Calculated properties

Formula & Symmetry & Functional & Volume [Å³/atom] & measured \\
\hline
Cs$_2$SiS$_3$ & C2/m & r2SCAN+rVV10 & 32 & - \\
ordered Hg$_{0.75}$Cd$_{0.25}$S & Pmn2$_1$ & r2SCAN+rVV10 & 25 & - \\
Bi$_2$O$_2$(SO$_3$) & P1 & r²SCAN & 15 & - \\
LiUN$_2$ & I4$_1$/amd & r²SCAN & 13 & volume 13.31 Å³/atom (diffraction) \\
CsCu$_2$Br$_3$ & Cmcm & r2SCAN+rVV10 & 28 & volume 29.52 Å³/atom (diffraction) \\
Ca$_3$ScRhO$_6$ & R$\bar{3}$c & r²SCAN & 12 & - \\
BaSi$_2$P$_2$ & P4$_2$mc & r²SCAN & 24 & - \\
TaCu$_{2}$SmSr$_{2}$O$_{8}$ & #123 & r²SCAN & 13 & - \\
CsNbN$_2$ & Fd$\bar{3}$m & r²SCAN & 22 & - \\
CuSe & Cmcm & r²SCAN & 20 & CuSe (P63/mmc): volume 19.31 Å³/atom (diffraction) \\
Bi$_{14}$O$_{20}$(SO$_4$) & Cm & r²SCAN & 17 & - \\
SrAl2Te4 & P4/nbm & r2SCAN+rVV10 & 33 & - \\
NaTbGeO$_4$ & Pnma & r²SCAN & 14 & - \\
yavapaiite-type BaZr(PO$_4$)$_2$ & - & r²SCAN & 15 & - \\
ordered BeTe$_{0.5}$Se$_{0.5}$ & P$\bar{4}$m2 & r²SCAN & 20 & - \\
Y$_4$GeTe$_4$ & C2/m & r2SCAN+rVV10 & 31 & - \\
ordered Mg$_{0.5}$Zn$_{0.5}$Se & Pna2$_1$ & r2SCAN+rVV10 & 24 & - \\
Sr7CaPt2O12 & R32 & r²SCAN & 15 & - \\
Ba2MnAs2 & Ibam & r2SCAN+rVV10 & 30 & - \\
ordered MoTe$_{0.5}$S$_{1.5}$ & P3m1 & r2SCAN+rVV10 & 20 & - \\
ordered Mg$_{0.25}$Zn$_{0.75}$F$_2$ & Cm & r²SCAN & 13 & - \\
TlPt$_2$Se$_3$ & P$\bar{3}$m1 & r²SCAN & 24 & - \\
Pu$_3$Si$_2$ & P2$_1$/c & r²SCAN & 24 & - \\
marcasite-type osmium ditelluride & - & r²SCAN & 23 & OsTe2 (Pa-3): volume 21.81 Å³/atom (diffraction) \\